Computed values

In experiments on CdS (sphalerite, F-43m), the band gap is 2.42 eV (298 K). HSE06@PBE gives CdS (space group P6₃mc) a calculated energy band gap of 2.1 eV. Experimentally, unstrained LiMgN (alloy, Fm-3m) has a band gap of 3.2 eV (photoacoustic spectroscopy). PBE0@PBE predicts that LiMgN (space group Pnma) (-4.5% biaxial strain in the (100) plane) has a calculated energy band gap of 4.0 eV. GGA-PBE predicts that ordered W₀.₅Mo₀.₅Ge₀.₂₅Si₁.₇₅ (space group P4mm) (+2.4% biaxial strain in the (001) plane, other dimensions held) has a calculated energy band gap of 0.0 eV. Experiment gives SnO2 (rutile, P42/mnm) a band gap of 3.7 eV. HSE06 hybrid DFT predicts that SnO₂ (space group P3̄m1) has a calculated energy band gap of 3.0 eV. GGA-PBE predicts that ordered Sn₀.₂₅Ge₀.₆₂₅Si₀.₁₂₅ (space group Pm) (+4.5% uniaxial strain along [100], other dimensions held) has a calculated energy band gap of 0.0 eV. When unstrained GaAs0.5Sb0.5 (alloy, F-43m) is measured, the band gap is 0.81 eV. r2SCAN meta-GGA gives CuAu-ordered Ga2AsSb (space group P-4m2) (+0.5% uniaxial strain along [001]) a calculated energy band gap of 0.0 eV. r2SCAN meta-GGA gives Ca4PdO6 (space group R-3c) (-3.6% biaxial strain in the (0001) plane) a calculated energy band gap of 2.1 eV. GGA-PBE predicts that PtNi3GeSi3 (space group Pm) (-1.2% uniaxial strain along [010]) has a calculated energy band gap of 0.0 eV. rVV10 gives GeY₂Sb₂Te₇ (space group P3m1) a calculated energy band gap of 0.5 eV. GGA-PBEsol predicts that NiHfGe₂ (space group Pmn2₁) (+2.4% uniaxial strain along [001]) has a calculated energy band gap of 0.0 eV. RPBE predicts that SnAl₂BaO₆ (space group R32) (at 7.5 GPa) has a calculated energy band gap of 0.4 eV. HSEsol gives ZnSc₂SiO₆ (space group P2₁/c) (+2.25% shear strain between [100] and [010]) a calculated energy band gap of 6.2 eV. GGA-PBEsol predicts that ordered Ba₀.₅Ca₀.₅TiO₃ (space group Pm) (at 12 GPa) has a calculated energy band gap of 2.0 eV. WC gives Ti₂S₂Te (space group I4₁md) a calculated energy band gap of 0.0 eV. Experimentally, unstrained SnO (P4/nmm) has a band gap of 0.7 eV. SCAN predicts that SnO (space group Pmn2₁) (+1.2% biaxial strain in the (010) plane) has a calculated energy band gap of 1.7 eV. GW (G₀W₀@LDA) predicts that Ni2In-type Rb₂S has a calculated energy band gap of 3.7 eV. r2SCAN+D3(BJ) gives HgCd3S2Se2 (space group Pmm2) a calculated energy band gap of 0.7 eV. PBE0@PBE gives smithsonite (ZnCO₃) a calculated energy band gap of 6.4 eV. HSEsol gives HfTiS4 (space group P-4m2) a calculated energy band gap of 1.0 eV. GGA-PBE gives Al₅InN₆ (space group P3m1) a calculated energy band gap of 1.5 eV. HSE06 hybrid DFT gives AlGaBP₃ (space group P6₃mc) a calculated energy band gap of 0.0 eV. DFT-LDA gives ordered Mo₀.₅W₀.₅O₃ (space group P4mm) (remark: doubtful: the gap is so narrow that the bands may be crossed or inverted) a calculated energy band gap of 0.1 eV. Measurements on InGaO3 (β-Ga2O3 type, C2/m) find a band gap of 3.3 eV (approximate). GW (G₀W₀@PBE) gives hexagonal InGaO3 (space group P63/mmc) a calculated energy band gap of 2.9 eV. GW (G₀W₀@LDA) gives cubic CsPbBr3 (space group Pm-3m) (+1.6% uniaxial strain along [111]) a calculated energy band gap of 2.7 eV. GW (G₀W₀@PBE) gives ordered Mg₀.₅Cd₀.₅F₂ (space group Cmmm) a calculated energy band gap of 7.6 eV. DFT-LDA predicts that ordered Sn₀.₆Ge₀.₄ (space group P4/mbm) (+1% uniaxial strain along [110], other dimensions held) has a calculated energy band gap of 0.0 eV. HSE03 predicts that CoZrP (space group F4̄3m) has a calculated energy band gap of 1.8 eV. As measured, unstrained Cu2Se (fluorite, Fm-3m) has a band gap of 1.2 eV (300 K, direct, uncertain). AM05 predicts that Cu2Se (space group Fm-3m) (on the lattice of Cu2S) has a calculated energy band gap of 0.0 eV. rev-vdW-DF2 predicts that ScGe₂SbTe₅ (space group P3m1) (+3.6% uniaxial strain along [11-20], other dimensions held) has a calculated energy band gap of 0.4 eV. SCAN gives AgAu2Sn (space group F-43m) a calculated energy band gap of 0.0 eV. DFT-LDA gives In4P3As (space group Cm) (+1.5% biaxial strain in the (001) plane, other dimensions held) a calculated energy band gap of 0.0 eV. In the lab, Na3Sb (P63/mmc) shows a band gap of 1.1 eV (hexagonal, n-type photocathode). GW (G₀W₀@PBE) gives hexagonal Na3Sb (space group P63/mmc) a calculated energy band gap of 1.0 eV.